## Ag
SCAN results
average Fermi velocity: 14.67 10⁵ m/s

## 2H-SiC in P6_3mc
PET-MAD-S 1.6 (machine-learned potential) results
E − E(R3m): 8.06 meV/atom

## monoclinic InSc2Y3N6 in P2/m
PET-OMat-S (machine-learned potential) results
atomic volume: 13.5 Å³ per atom

## tetragonal HfZrSr2O6 in P4/mmm, at 16 GPa
r2SCAN results
volumetric strain: -7.522 %

## tetragonal SnZrS4 in I-4
LDA results
computed band gap E_g: 1.26 eV

## TiN, on the lattice of HfN
PBE results
incompressibility: 106 GPa
measured: unstrained TiN (rock-salt, Fm-3m): bulk modulus = 318 GPa

## MoN in P63mc, started as wurtzite
PET-OMAD-S (machine-learned potential) results
atomic volume: 11.5 Å³ per atom

## wurtzite GaSb in P6_3mc, at 2 GPa
HSE06 results
computed band gap E_g: 0.83 eV
measured: GaSb (P63mc): band gap = 0.84 eV (nanostructure, monochromated valence EELS onset)

## rhombohedral FeRuBi2O6 in R3
PBEsol results
average DOS within approximately ±0.2 eV of the Fermi level: 0.657 states/eV per atom
spin polarization P close to the Fermi level: 40.80 %
highest spin moment of any atom: 3.470 Bohr magnetons

## orthorhombic Al2AsPO8 in P222, -2.4% biaxial strain in the (100) plane
SevenNet-0+D3(BJ) (machine-learned potential) results
ΔE vs. the undeformed cell: 5.685 meV/atom
mean in-plane stress σ_∥ (positive = tensile): -2.764 GPa

## orthorhombic Fe3C in Pnma, -0.75% biaxial strain in the (100) plane
PBEsol results
remark: doubtful
average DOS within approximately ±0.4 eV of the Fermi level: 0.911 states/eV per atom
mean in-plane stress σ_∥ (positive = tensile): -3.221 GPa

## Si5GeN8 in Pm, +1.5% uniaxial strain along [100]
PW91 results
computed band gap E_g: 3.92 eV

## hexagonal SnCuAg2 in P-6m2, on the lattice of Pd2CuSn
PBE results
average DOS within approximately ±0.2 eV of the Fermi level: 0.424 states/eV per atom

## tetragonal Cr2GdKO6 in P4/mmm, -4.5% biaxial strain in the (001) plane
SCAN results
average DOS within approximately ±0.2 eV of the Fermi level: 0.636 states/eV per atom
spin polarization P close to the Fermi level: 100 %
highest spin moment of any atom: 6.841 Bohr magnetons

## monoclinic WGeSn in C2/m
MACE-MPA-0 (machine-learned potential) results
atomic volume: 17.2 Å³ per atom

## tetragonal Cu2BaPI in I4mm
PBE results
remark: without LO-TO splitting
highest phonon wavenumber at q = 0 (without LO–TO splitting): 338 cm⁻¹